DFT results

r²SCAN gives CsTe (Pbam) a unit-cell parameter a of 6.206 angstrom, a lattice parameter b of 11.72 angstrom and a c of 5.053 angstrom. Measurements on it find a = 6.128 Å (powder, Rietveld refinement, on the paper's own axes).
PBEsol predicts that Ru on the Ir site (RuIr) (next to 10 Ir and 2 Mn) in Ir<sub>8</sub>Mn (I4/mmm) (1 out of 24) has a unit-cell parameter a of 8.061 angstrom, a c of 3.800 angstrom, an average distance from the impurity site to the 12 nearest atoms of 2.671 angstrom and a relative change in volume per atom of -0.191 %.
r²SCAN predicts that Al on the Zn site (AlZn) (site 4 of 4) in ordered ZnS<sub>0.25</sub>Te<sub>0.75</sub> (Cm) (x_Al = 25%) has a unit-cell parameter a of 13.61 angstrom, a lattice parameter b of 4.485 angstrom, a c of 7.201 angstrom, an average distance from the impurity site to the 4 nearest atoms of 2.589 angstrom and a relative change in volume per atom of 3.181 %.
r²SCAN gives TaHf<sub>4</sub>VC<sub>6</sub> (P1) a unit-cell parameter a of 3.207 angstrom, a lattice parameter b of 6.418 angstrom and a c of 7.167 angstrom.
r2SCAN+rVV10 gives Sb substituting for Te (site 8 of 8) in W2TiMoTe8 (P3m1) (1 in 24) a unit-cell parameter a of 3.593 angstrom, a c of 27.91 angstrom, an average distance from the impurity site to the 3 nearest atoms of 2.742 angstrom and a relative change in volume per atom of -0.733 %.
HSE06+D3 gives Bi<sub>2</sub>SeTe<sub>2</sub> (C2/m) a unit-cell parameter a of 7.431 angstrom, a lattice parameter b of 4.290 angstrom, a c of 10.52 angstrom, a theoretical density of 7.662 g/cm³, an average nearest-neighbour interatomic distance of 3.040 angstrom and a mean bond length at the Bi site for 6-fold coordination of 3.058 angstrom. When Bi2SeTe2 (kawazulite, R-3m) is measured, the density is 8.08 g/cm³ (calculated from X-ray cell).
r²SCAN predicts that SnAgPt<sub>6</sub> (P4/mmm) has a unit-cell parameter a of 4.010 angstrom and a c of 7.939 angstrom.
r²SCAN gives Bi<sub>3</sub>TeSe<sub>3</sub> (P2<sub>1</sub>/m) a unit-cell parameter a of 9.358 angstrom, a lattice parameter b of 4.110 angstrom, a c of 12.00 angstrom, a theoretical density of 7.133 g/cm³, an average nearest-neighbour interatomic distance of 2.903 angstrom and a β angle of the conventional unit cell of 91.06 deg.
r²SCAN predicts that pyrite-type GeN<sub>2</sub> has a unit-cell parameter a of 4.683 angstrom, a theoretical density of 6.509 g/cm³, an average nearest-neighbour interatomic distance of 1.641 angstrom and a mean shortest distance from N to any other atom of 1.456 angstrom. Experiment gives it a = 4.67 Å.
r²SCAN gives Si on the As site (SiAs) (site 3 of 5) in Ga<sub>2</sub>In<sub>4</sub>PAs<sub>5</sub> (Pmm2) (1 out of 10) a unit-cell parameter a of 4.141 angstrom, a lattice parameter b of 4.148 angstrom, a c of 18.13 angstrom, an average distance from the impurity site to the 4 nearest atoms of 2.582 angstrom and a relative change in volume per atom of -0.308 %.
r²SCAN gives Au substituting for Pd (site 2 of 4) in NbPd9Al2 (P4/mmm) (1 in 36) a unit-cell parameter a of 3.904 angstrom, a c of 11.66 angstrom, an average distance from the impurity site to the 12 nearest atoms of 2.764 angstrom and a relative change in volume per atom of 0.327 %.
r²SCAN gives Ni substituting for Ir in IrRh2Zn (I4/mmm) (1 in 8) a unit-cell parameter a of 3.815 angstrom, a c of 7.512 angstrom, an average distance from the impurity site to the 12 nearest atoms of 2.664 angstrom and a relative change in volume per atom of -0.702 %.
r²SCAN gives Te substituting for As in In2AlPAs2 (I-4m2) (10% Te) a unit-cell parameter a of 4.198 angstrom, a c of 17.87 angstrom, an average distance from the impurity site to the 4 nearest atoms of 2.804 angstrom and a relative change in volume per atom of 2.622 %.
r²SCAN predicts that Zn on the Cu site (ZnCu) in GaInCuAgSe<sub>4</sub> (I-4) (1 out of 4) has a unit-cell parameter a of 5.934 angstrom, a c of 11.43 angstrom, an average distance from the impurity site to the 4 nearest atoms of 2.477 angstrom and a relative change in volume per atom of 1.761 %.
r²SCAN predicts that Ta2NbCN2 (P3m1) has a unit-cell parameter a of 2.976 angstrom and a c of 8.616 angstrom.
r²SCAN predicts that Ge on the Zn site (GeZn) in anti-bixbyite zinc nitride (1 out of 24) has a unit-cell parameter a of 9.770 angstrom, an average distance from the impurity site to the 4 nearest atoms of 1.907 angstrom and a relative change in volume per atom of 1.672 %.
PBEsol predicts that Zn<sub>5</sub>Au<sub>2</sub>Ca (Immm) has a unit-cell parameter a of 3.795 angstrom, a lattice parameter b of 7.422 angstrom and a c of 10.07 angstrom.
PBEsol predicts that Gd2C3 (I-43d) has a unit-cell parameter a of 8.223 angstrom. In the lab, it shows a = 8.322 Å (body-centred cubic).
r²SCAN gives PtPd2Ge4 (P-1) a unit-cell parameter a of 3.438 angstrom, a lattice parameter b of 6.317 angstrom, a c of 6.356 angstrom, a theoretical density of 9.677 g/cm³, an average nearest-neighbour interatomic distance of 2.511 angstrom and a mean bond length at the Pt site for 6-fold coordination of 2.533 angstrom.
r2SCAN+D3(BJ) predicts that Se on the I site (SeI) (site 3 of 3) in LuSbI<sub>6</sub> (C2) (1 out of 24) has a unit-cell parameter a of 7.436 angstrom, a lattice parameter b of 12.84 angstrom, a c of 7.392 angstrom, an average distance from the impurity site to the 2 nearest atoms of 2.732 angstrom and a relative change in volume per atom of -0.855 %.
r²SCAN gives Al<sub>2</sub>InAs<sub>3</sub> (P3m1) a unit-cell parameter a of 4.100 angstrom and a c of 20.30 angstrom.
r²SCAN gives Pd<sub>5</sub>RuNb<sub>2</sub> (Pbam) a unit-cell parameter a of 5.612 angstrom, a lattice parameter b of 11.19 angstrom and a c of 3.857 angstrom.
PBEsol predicts that K substituting for Rb in RbICl (P-1) (1 in 10) has a unit-cell parameter a of 4.561 angstrom, a lattice parameter b of 4.586 angstrom, a c of 11.57 angstrom, an average distance from the impurity site to the 5 nearest atoms of 3.158 angstrom and a relative change in volume per atom of -0.828 %.
r²SCAN predicts that Pt<sub>3</sub>ZrCa<sub>2</sub>Ge<sub>4</sub> (P-4m2) has a unit-cell parameter a of 4.206 angstrom and a c of 11.12 angstrom.
PBEsol predicts that a (110) thin film of Ti<sub>2</sub>CrTe<sub>4</sub> (with a thickness of about 7 Å, orientation given in the ordered crystal's own axes) has a unit-cell parameter a of 6.743 angstrom, a lattice parameter b of 7.290 angstrom, an average nearest-neighbour interatomic distance of 2.643 angstrom and a vertical distance between the top and bottom atoms of 6.546 angstrom.
r²SCAN predicts that Ga<sub>3</sub>Ir<sub>2</sub>Sc<sub>3</sub> (P31m) has a unit-cell parameter a of 7.009 angstrom and a c of 3.353 angstrom.
r²SCAN gives Mn on the Ti site (MnTi) in Ru<sub>3</sub>Nb<sub>2</sub>Ti (P4/mmm) (1 out of 4) a unit-cell parameter a of 3.103 angstrom, a c of 9.522 angstrom, an average distance from the impurity site to the 8 nearest atoms of 2.694 angstrom and a relative change in volume per atom of -0.048 %.
r²SCAN gives BiAs<sub>3</sub>Se<sub>6</sub> (P2<sub>1</sub>/m) a unit-cell parameter a of 11.76 angstrom, a lattice parameter b of 3.855 angstrom and a c of 12.48 angstrom.
r²SCAN predicts that ZnCaPH (R-3m) has a unit-cell parameter a of 4.008 angstrom and a c of 28.68 angstrom.
PBEsol gives Rh4Ni (Immm) a unit-cell parameter a of 2.655 angstrom, a lattice parameter b of 3.707 angstrom, a c of 13.16 angstrom, a theoretical density of 12.06 g/cm³, an average nearest-neighbour interatomic distance of 2.583 angstrom and a smallest interatomic separation of 2.539 angstrom.
r²SCAN gives Se on the Bi site (SeBi) in Bi<sub>4</sub>Au<sub>3</sub>La<sub>3</sub> (I-43d) (1 out of 16) a unit-cell parameter a of 10.39 angstrom, an average distance from the impurity site to the 3 nearest atoms of 2.951 angstrom and a relative change in volume per atom of -0.254 %.
r2SCAN+D3(BJ) predicts that Ta on the Zr site (TaZr) (next to 6 S) in Zr<sub>3</sub>S<sub>3</sub>Se<sub>2</sub>Te (P3m1) (1 out of 12) has a unit-cell parameter a of 3.720 angstrom, a c of 18.42 angstrom, an average distance from the impurity site to the 6 nearest atoms of 2.497 angstrom and a relative change in volume per atom of -1.571 %.